rVV10 gives ZnAsI [Cmcm] an energy of formation of -0.50 eV per atom. GW (G0W0@HSE06) gives Al2Tl2SSe3 [P3m1] a theoretical smallest direct gap of 2.045 eV. HISS+SOC predicts that In3AlP4 [I-42m] (under biaxial strain of -1.6% in the (100) plane) has a theoretical band gap of 2.43 eV. When In3AlP4 (alloy, P63mc) is measured, the band gap is 2.05 eV (nanostructure, 300 K, cathodoluminescence). LAK gives In2Ga3As4Bi [I-4m2] (remark: doubtful: it includes the strain energy of another functional's geometry) an energy of formation of -0.32 eV per atom.